Q: What does HSE06 hybrid DFT give for W3Ir [Pm-3n] (on the lattice of Cr3Ir)?
A: The calculated band gap is 0.0 eV.
Experimentally, unstrained W3Ir (phase not stated) has a band gap of 0 eV (a metal, no gap).

Task: estimate the DFT-LDA result for Cu1 Rh2 W1 [Fmmm, No. 69].
Answer: calculated band gap 0.0 eV

Task: estimate the B3PW91 result for ordered Ga0.8Al0.2Sb [Imm2, No. 44] (+2.25% shear, axes [001] and [010]).
Answer: calculated band gap 1.0 eV
Experimentally, Ga0.8Al0.2Sb (alloy, F-43m) has a band gap of 0.94 eV (300 K, cast ingot, p-type 8.6e17 to 2.8e18 cm-3, optical).

Q: What does OFR2 give for Cu5 Ru1 [Cmmm, No. 65]?
A: The calculated band gap is 0.0 eV.

Q: What does r2SCANh give for Br1 Cl4 I1 Rb2 Se1 [I4mm, No. 107] (+1.2% (110) biaxial strain)?
A: The calculated band gap is 2.5 eV.

Task: estimate the rev-vdW-DF2 result for O5 Ta2 [Cmmm, No. 65] (+3.6% shear, axes [100] and [010]).
Answer: calculated band gap 2.2 eV
In experiments on unstrained O5 Ta2 (phase not stated), the band gap is 4.2 eV (300 K).

Task: estimate the M06-SX result for Cd3Zn3S2Se4 [P3m1] (+1.6% uniaxial strain along [1-100], other dimensions held).
Answer: calculated band gap 1.8 eV

Task: estimate the DFT (PBEsol) result for MgZrAuZn [F-43m] (on the lattice of MgZrAuAg).
Answer: calculated band gap 0.0 eV

Q: What does PBE0 give for Ga2 Ni1 S4 [C2/m, No. 12] (uniaxial [010] strain of -1.5%)?
A: The calculated band gap is 2.5 eV.
In the lab, unstrained Ga2 Ni1 S4 (P-3m1) shows a band gap of 1.6 eV (0 K, indirect absorption edge against temperature).

Task: estimate the HSE06 hybrid DFT result for Rb2AuCuSe2 [C2/m] (+2% uniaxial strain along [100]).
Answer: calculated band gap 2.3 eV

Q: What does HSE06 hybrid DFT give for Cd1 Pb5 S5 Se1 [P3m1, No. 156] (ε = +2% along [0001], all other strain components zero)?
A: The calculated band gap is 1.1 eV.

Q: What does evGW0@r2SCAN give for Br4 Ca1 In1 Tl1 [Cm, No. 8]?
A: The calculated band gap is 4.6 eV.

Task: estimate the HISS result for Cd4 Se1 Te4 Zn1 [I-4m2, No. 119].
Answer: calculated band gap 1.8 eV

Task: estimate the MN15 result for KRb3Sr4Bi4 [I4mm].
Answer: calculated band gap 1.9 eV

Task: estimate the r2SCAN meta-GGA result for Bi1 P1 Y2 [P4/nmm, No. 129].
Answer: calculated band gap 0.0 eV

Q: What does TPSSh give for TlGaSSe [P63mc] (+3.6% biaxial strain in the (0001) plane, other dimensions held) (remark: doubtful)?
A: The calculated band gap is 0.5 eV.